At the r²SCAN level, CsH2PO2 in #62 shows a shear modulus G of 3 GPa and an elastic modulus of 9 GPa. At the r²SCAN level, PrAsO4 in I41/a shows a shear modulus G of 61 GPa and an elastic modulus of 161 GPa. At the r²SCAN+U level, Ca2CoTaO6 in P21/m shows a shear modulus G of 90 GPa and an elastic modulus of 230 GPa. According to r²SCAN, Mg2Pt3O8 in R-3m has a shear modulus G of 43 GPa and an elastic modulus of 119 GPa. At the r²SCAN level, LuScN2 in #166 shows a shear modulus G of 158 GPa and an elastic modulus of 375 GPa. According to r²SCAN+U, Na3NiO3 in P-1 has a shear modulus G of 28 GPa and an elastic modulus of 73 GPa. At the r²SCAN level, AuBe5-type ZrNi5 in #216 shows a shear modulus G of 98 GPa and an elastic modulus of 252 GPa. Experimentally, ZrNi5 (F-43m) has a Young's modulus of 250.2 GPa (polycrystal, film, nanoindentation). At the GGA-PBEsol level, Ca2PdGa7 in P-4m2 shows a shear modulus G of 21 GPa and an elastic modulus of 56 GPa.